Simulation summary

| Crystal | Symmetry | Case | Functional | Remark | Calculated E_gap [eV] | experimental value |
|---|---|---|---|---|---|---|
| 4H-Ge(0001) surface | P6_3/mmc | 19.7 Å film, hydrogen-capped | r2SCAN+D3(BJ) | - | 0.4 | - |
| LiGaSeS | Cm | - | HSEsol | - | 1.1 | - |
| W2MoSi6 | C222 | (001) surface, 19.8 Å film | r2SCAN+D3(BJ) | - | 0.0 | - |
| RuO2 | Pa-3 | (001) surface, 4.8 Å film | RPBE | - | 0.0 | bulk RuO2 (phase not stated): band gap = 0 eV (metallic, no gap) |
| CoNiSi2 | Pmn21 | (010) surface, 15.4 Å film | r2SCAN meta-GGA | - | 0.0 | - |
| zinc-blende ZnSe(110) surface | - | 6.1 Å film | HSE06 hybrid DFT | - | 2.9 | bulk ZnSe (F-43m): band gap = 2.7 eV (bulk) |
| WHfS2Se2 | Pm | - | DFT-LDA | - | 0.0 | - |
| rhombohedral AlF3(10-10) surface | - | 7.1 Å film | HSE03 | - | 8.0 | bulk AlF3 (R-3c): band gap = 11.0 eV (approximate value) |
| Sb4SeTe5 | P2/m | sheet, 1 layer | HSEsol | - | 0.9 | - |
| tin sulfide SnS2 | I-42d | (110) surface, 12.2 Å film | DFT (PBEsol) | - | 1.5 | SnS2 (P-3m1): band gap = 2.2 eV (n-type) |
| indium aluminum oxide InAlO3 | R3c | - | WC | - | 2.3 | - |
| Bi3SbTe6 | Cm | sheet, 1 layer | HSE06@PBE | - | 1.4 | - |
| magnesium zinc oxide MgZnO2 | - | (11-20) film, about 8 Å thick ({110} on the underlying cubic axes) | HSE06@PBE | - | 3.7 | - |
| Be3CdS3Se(11-20) surface | R3m | 3.6 Å film | HSE03 | - | 4.1 | - |
| antifluorite Na2S | Fm-3m | (110) surface, 7.0 Å film | HSE06@PBE | - | 2.9 | - |
| diamond cubic Si(001) surface | Fd-3m | 21.7 Å film, hydrogen-capped | HSE06@PBE | - | 1.4 | bulk Si (diamond cubic, Fd-3m): band gap = 1.12 eV (300 K, absorptance spectroscopy with Tauc analysis) |
| Ge3SSeTe(11-20) surface | P3m1 | 6.0 Å film | HSE06 hybrid DFT | doubtful: the cells may differ in a second way, such as a distortion that only some of them made, so their differences needn't come from the stated change | 0.8 | - |
| KSbSe2(001) surface | P2/c | 12.5 Å film | HSE06@PBE | doubtful: the step to a band edge, which was taken from another method's bands, may not hold here | 1.8 | - |
| CsGaS2-mC16 | - | - | SCAN | - | 3.7 | - |
| cesium rubidium titanium fluoride CsRbTiF6 | P3m1 | (11-20) surface, 6.0 Å film | HSE06 hybrid DFT | - | 7.2 | - |
| Au-Cu-In compound Au3CuIn2 | - | (110) film, about 8 Å thick, with Sn for the outermost In | r2SCAN+SOC | - | 0.0 | - |
| Sn3Ge5S3Se5 | Pm | - | DFT-LDA | - | 0.6 | - |
| vacancy-ordered double perovskite Cs2TiCl6(111) surface | - | 11.8 Å film | HSE06 hybrid DFT | - | 3.7 | Cs2TiCl6 (Fm-3m): optical gap = 2.54 eV (film, optical absorption onset) |
| GeSe2O6(010) surface | P2_1/c | 7.0 Å film | HSE06@PBE | - | 5.0 | bulk GeSe2O6 (P21/c): band gap = 5.27 eV (powder, optical diffuse reflectance) |
| beta-Ga2O3 | C2/m | - | DFT (PBE) | - | 2.3 | band gap = 4.9 eV (monoclinic) |
| HCdOCl | P63mc | (11-20) surface, 7.3 Å film | DFT-LDA | - | 2.8 | - |
| B1 ScN(001) surface | - | 20.3 Å film | PBE0 | - | 1.6 | bulk ScN (Fm-3m): band gap = 0.9 eV |
| mercury cadmium selenide HgCdSe2 | P3m1 | (11-20) surface, 6.6 Å film | DFT (PBE) | - | 1.3 | - |
| rock-salt BaTe | Fm-3m | - | r2SCAN0 | - | 3.2 | - |
| Li4Se3S | P3m1 | - | DFT (PBEsol) | - | 0.2 | - |
| tantalum niobium phosphide TaNbP2 | Cm | - | r2SCANh | - | 0.0 | - |
| In3Ga9Te2SeS9 | P31m | - | r2SCANh+D4 | - | 1.8 | - |